formula; space group; functional; volume [Å^3/atom]; observed
Ga1 Pd2 Zr1; Fm-3m; PET-OMat (a learned potential that was trained on PBE), at its own relaxed structure and not DFT's; 16.9; -
cotunnite-type SnCl2; Pnma; rev-vdW-DF2; 26.1; volume = 26.49 Å³/atom (diffraction)
NdVO4; I41/amd; vdW-DF-cx; 14.4; volume = 14.39 Å³/atom (diffraction)
Cs1 Er1 Te3 Zn1; Cmcm; PBE; 37.2; volume = 35.01 Å³/atom (153 K, diffraction)
PrPt; Pnma; r2SCAN0; 24.5; -
brunogeierite (Fe2GeO4); -; r2SCAN0; 10.5; volume = 10.63 Å³/atom (diffraction)
Ga4 Se7 Sn1; Pc; revPBE; 29.6; volume = 26.25 Å³/atom (293 K, diffraction)
CaF2; Fm-3m; optB88-vdW; 13.5; volume = 13.50 Å³/atom (100 K, diffraction)
langbeinite-type Tl2Cd2(SO4)3; -; r2SCAN+rVV10; 14.2; volume = 14.69 Å³/atom (diffraction)
AlB2-type TiB2; P6/mmm; PBEsol, at 300 K with vibrations, on the crystal relaxed again in that; 8.5; volume = 8.59 Å³/atom (diffraction)
Cl3 Ga1; C2/m; revTPSS; 43.8; volume = 29.31 Å³/atom (diffraction)
In2 Li2 S6 Si1; Cc; optB86b-vdW; 21.9; volume = 21.87 Å³/atom (296 K, diffraction)
orthorhombic SrPbO3; -; r2SCAN+rVV10; 14.6; volume = 14.54 Å³/atom (diffraction)
black orthorhombic CsPbI3; -; PBE; 50.3; volume = 47.46 Å³/atom (295 K, diffraction)
zircon-type ErVO4; -; HSE06; 12.9; volume = 13.17 Å³/atom (diffraction)
Bi1 Cl1 O2 Pb1; Cmcm; r²SCAN; 19.7; volume = 19.49 Å³/atom (diffraction)
Gd1 In3; Pm-3m; r²SCAN; 25.0; -
B4 U1; P4/mbm; B3LYP; 10.4; volume = 9.97 Å³/atom (diffraction)
spinel Sn3N4; -; optB88-vdW; 13.6; -
Cr2AlC MAX phase; -; r2SCANh; 11.4; -
post-perovskite CaIrO3; -; BLYP; 12.0; volume = 11.34 Å³/atom (diffraction)
B2 ScIr; Pm-3m; revPBE; 17.1; volume = 16.48 Å³/atom (diffraction)
YbVO4; I41/amd; PBE+D3; 13.1; volume = 12.87 Å³/atom (diffraction)
Co1 Li3 Mn1 Ni1 O6; C2; rVV10; 8.6; -
delta-AuSn; -; LDA; 21.9; volume = 22.35 Å³/atom (diffraction)
tetragonal spinel LiZnNbO4; P4322; PBEsol; 10.9; volume = 11.07 Å³/atom (293 K, diffraction)
skutterudite CoAs3; -; r2SCAN0; 16.9; volume = 17.20 Å³/atom (diffraction)
MnSiO3 clinopyroxene; -; rVV10; 11.9; volume = 11.39 Å³/atom (diffraction)
NdAlGe; I41md; PBE; 22.5; -
Ba2 Bi1 In1 S5; Cmc2_1; optB88-vdW; 27.5; volume = 27.36 Å³/atom (293 K, diffraction)
Cs2 Hg1 S8 Sn3; P2_12_12_1; SCAN; 31.5; volume = 30.25 Å³/atom (293 K, diffraction)
KTP-type RbTiO(PO4); -; r2SCANh; 13.8; volume = 14.00 Å³/atom (diffraction)